DFT results

Formula & Symmetry & System & Theory & Formation energy from the elements [eV per atom] & measured \\
\hline
Cl8 Mn7 & R3m & - & r²SCAN+rVV10 & -1.04 & - \\
Er2Rh3Si & R-3m & no spin & PBE & -0.99 & - \\
Cs1 F1 & P6$_3$/mmc & - & r²SCANh & -2.83 & Cs1 F1 (rock salt, Fm-3m): formation enthalpy -127 kcal/mol \\
Ba1 Mn2 Sb2 & I4/mmm & - & PBE & -0.40 & - \\
Cu2 Hf1 P4 Sc2 & P$\bar{3}$m1 & no spin & r²SCAN & -1.11 & - \\
As2 Ga1 Li1 Mn1 & P$\bar{4}$m2 & - & r²SCAN & -0.53 & - \\
Mn1 Os2 Sb1 & Fm$\bar{3}$m & - & r²SCAN & 0.20 & - \\
Cl11 Fe1 Mg2 Tl4 & Amm2 & - & r²SCAN+U+rVV10 & -1.44 & - \\
Ru1 Te2 & P$\bar{3}$m1 & - & r²SCAN+rVV10 & -0.13 & Ru1 Te2 (Pa-3): formation enthalpy -121.1 kJ/mol (powder, 298.15 K, Knudsen effusion mass spectrometry at 860-1030 K) \\
B1 Se2 Ta2 & R$\bar{3}$m & - & r²SCAN+rVV10 & -0.78 & - \\
UTi6P & Pm-3 & - & r²SCAN & -0.24 & - \\
Cr1 Cs1 Te2 & R3m & - & r²SCAN & -0.79 & - \\